Simulation summary

## MgZn<sub>2</sub>O<sub>3</sub> (Cm), lithium replacing zinc (site 1 of 4), 1 in every 12 substituted
DFT-PBEsol results
substitutional energy: 0.77 eV

## CdHgSTe (R3m), Bi substituting for Te, 1 in 7
DFT-PBE results
remark: doubtful
cell spin magnetic moment: 0.241 μB
highest spin moment of any atom: 0.105 μB

## GeSi<sub>2</sub>O<sub>6</sub> (C2), nitrogen replacing oxygen (site 3 of 3), x_N = 4.17%
r2SCAN+D3(BJ) results
cell spin magnetic moment: 1 μB
highest spin moment of any atom: 0.577 μB

## Sb<sub>2</sub>SeTe<sub>2</sub> (Pm), isolated sheet, 3 ML
HSE06@PBE results
calculated E<sub>g</sub>: 0.41 eV
experimental value: bulk Sb2SeTe2 (R-3m): band gap = 0.34 eV (296 K, optical transmission)

## CoNi3Si4 (P21/m), (001) surface, 7.7 Å film
DFT-PBE results
workfunction: 5.08 eV

## zircon-type BNbO<sub>4</sub>
DFT-PBEsol results
hole eff. mass (directional harmonic avg.): 1.805 m_e

## Y<sub>3</sub>InN<sub>4</sub> (R-3m), zirconium replacing yttrium (site 1 of 2), 1 in every 12 substituted
DFT-PBEsol results
substitutional energy: -0.13 eV

## Mg<sub>4</sub>ZnCdO<sub>6</sub> (Cm)
DFT-PBEsol results
ρ: 4.106 g/cm^3
mean nearest-neighbor separation: 1.984 Å
a-axis lattice constant: 5.757 Å
b-axis length: 9.967 Å
length of lattice vector c: 5.230 Å
conventional unit-cell parameter β: 90.03 °

## TiAl<sub>3</sub>C<sub>3</sub> (P6<sub>3</sub>/mmc), arsenic replacing carbon (3-fold site), 1 in every 18 substituted
DFT (LDA) results
density of states within about 0.4 eV of the Fermi energy: 0.242 states/eV per atom

## TaWS<sub>4</sub> (P-6m2)
optB88-vdW results
density of states within about 0.4 eV of the Fermi energy: 0.350 states/eV per atom

## MgSbSe<sub>3</sub>, isolated sheet
revPBE+D3(BJ) results
E<sub>vac</sub> − E<sub>VBM</sub>: 6.28 eV

## (11-20) MnZnTe<sub>2</sub> surface (R3m), 8.7 Å thin film
DFT-PBEsol results
remark: not the ground state
highest spin moment of any atom: 4.286 μB